Computed values

formula & space group & system & method & remark & result & experiment \\
\hline
potassium selenide K2Se3 & Cmc2_1 & - & r2SCAN+rVV10 & - & shear modulus G 12 GPa; Young's modulus E 30 GPa & - \\
nickel zinc germanide NiZnGe & F-43m & - & r²SCAN & - & magnetic moment per atom 0.00 μB/atom & - \\
MgSbSe2I & P2_1/m & - & HSE06+D3 & - & formation energy from the elements -0.79 eV/atom & - \\
strontium lanthanum oxide Sr2LaO3 & Immm & - & r²SCAN & - & ρ_calc 5.88 g/cm3; energy above the lowest-energy combination of other phases 78 meV per atom; E_coh per atom 5.62 eV/atom; density of states at the Fermi level 0.26 per eV per atom & - \\
Cs2CaP2O6 & R-3m & (01-12) surface plane & r2SCAN+rVV10 & - & ionization potential 4.52 eV & - \\
MgTi2N3 & Immm & spin-orbit: if heavy & r²SCAN & - & phonon-limited resistivity at 300 K along the most conductive direction (r2SCAN, with any spin-orbit correction) 22.86 μΩ-cm; ρ_max/ρ_min over directions (r2SCAN, SOC-corrected where applicable) 1.59; r2SCAN Ziman electron-phonon resistivity at 77 K, SOC-corrected where applicable 1.42 μΩ-cm; phonon-limited (1/ρ)(dρ/dT) at T = 300 K 0.473 % per K; r2SCAN Drude scattering time τ of electrons at 300 K, including any SOC correction 8.8 fs; r2SCAN plasma energy including any spin-orbit correction 4.57 eV & - \\
Tl3MnO4 & P63 & - & r2SCAN+U & - & formation energy from the elements -1.14 eV/atom & - \\
Mn2OsN & P-6m2 & (10-10) surface, no spin & r²SCAN & - & surface energy γ 3.38 J m⁻² & - \\
Pr2BC2 & I4/mmm & (211) surface & r²SCAN & - & work function Φ 2.36 eV & - \\
calcium vanadium oxide CaV2O5 & Pmmn & temperature: 300 & Boltzmann equation in r2SCAN+U & - & mean relative phonon linewidth at 300 K (r2SCAN+U) 1.6 %; κ_C/(κ_P + κ_C) at T = 300 K (r2SCAN+U phonon BTE) 4.74 % & - \\
nickel indium germanide Ni3InGe2 & P6/mmm & - & r²SCAN & - & bulk modulus 144 GPa & - \\
Hf-Zr compound HfZr & R-3m & (10-14) surface plane & r2SCAN+D4 & - & work function Φ 4.32 eV & - \\
TlScTe2 & R-3m & - & HSE06 & - & theoretical E_g 0.67 eV & - \\
K2CdBr2Cl2 & Ama2 & - & HSE06 with spin-orbit coupling & - & single-axis share of the spin texture at the conduction band minimum in HSE06 57 %; CBM spin splitting (HSE06) 0.000 meV; HSE06 band-gap energy (SOC included) 4.83 eV; valence-band-edge spin splitting calculated with HSE06 0.000 meV; coefficient of the k-linear term in the valence-band-edge spin splitting calculated with HSE06 0.01 eV Å; HSE06 k-linear spin-splitting coefficient at the CBM 0.05 eV Å & - \\
Ba5C24F8 & P3 & - & r²SCAN & - & formation energy from the elements -1.36 eV/atom & - \\
cuprite Cu2O & - & - & an optimally tuned hybrid with spin-orbit coupling & - & theoretical E_g 2.10 eV & band gap = 2.0 eV (0 K) \\
Be2Al3BS8 & C2 & - & HSE06 & - & theoretical E_g 3.52 eV & - \\
BaBi3O4SeI & C2/m & (10-1) surface plane & r²SCAN & - & surface energy γ 0.30 J m⁻² & - \\
Li14Mg4Cd2ZnSi7Te28 & Cm & - & HSE06 & - & theoretical E_g^dir 2.10 eV & - \\
palladium sulfide Pd3S & Cmcm & - & LDA & - & average volume per atom 14.8 Å^3/atom & - \\
Hf(CN2)F2 & P4/mmm & - & r2SCANh & - & ε(0) 16.5 & - \\
lanthanum samarium tantalum oxide LaSmTa2O8 & P2 & - & r²SCAN & with a line 92% as strong at 225 cm⁻¹ & Raman shift of the strongest line from 120 to 400 cm⁻¹ 264 cm⁻¹ & - \\
calcium copper oxide CaCu3O4 & Pm-3n & - & r2SCAN+U & - & average volume per atom 10.7 Å^3/atom & - \\
bismuth titanium oxide Bi3Ti3O11 & Pn-3 & (100) surface plane & r²SCAN & - & surface energy γ 0.74 J m⁻² & - \\
Ti2Nb & P-3m1 & - & r²SCAN & - & ρ_calc 5.93 g/cm3; energy above the lowest-energy combination of other phases 64 meV per atom; E_coh per atom 5.18 eV/atom; density of states at the Fermi level 1.50 per eV per atom & - \\
cubic LaMn7O12 & - & - & r²SCAN & - & maximum local moment m_max 3.42 Bohr magnetons; μ_0M 1.57 T; abs((N_↑ − N_↓)/(N_↑ + N_↓)) at E_F 100 %; FM stabilisation energy against the most favourable competing order 6 meV per magnetic atom & LaMn7O12 (C2/m): net moment = 0.2 μB/atom (a remanent moment, at a low temperature, by magnetisation measurements, on a polycrystal); LaMn7O12 (monoclinic quadruple perovskite I2/m, C2/m): ordered moment = 3.86 μB (for Mn, 1.5 K, neutron powder diffraction) \\
yttrium telluride Y3Te4 & Pm-3m & (110) surface plane & r2SCAN+rVV10 & - & work function Φ 3.49 eV & - \\
Li-Ca-Zn-Al compound LiCaZn3Al4 & P4/mmm & (111) surface plane & PBEsol & - & surface energy γ 1.00 J m⁻² & - \\
magnesium nickel oxide Mg2Ni3O5 & P2_1/m & - & r2SCAN+U & - & ρ_calc 5.49 g/cm3; energy above the lowest-energy combination of other phases 33 meV per atom & - \\
Mo3Tc4RuAl2 & P4/mmm & - & PBEsol & - & magnetic moment per atom 0.00 μB/atom & - \\
potassium tin antimonide KSnSb & P6_3mc & temperature: 600, bands: hse06, carriers: electrons, doping: 19 & phonons at Γ and the response to a field (r2SCAN) & - & relative permittivity ε_r (static, AMSET input) 12.2; polar phonon effective energy ħω_eff 16 meV & - \\
Li2CaSnGeTe4 & Cm & - & r2SCANh & - & average volume per atom 28.5 Å^3/atom & - \\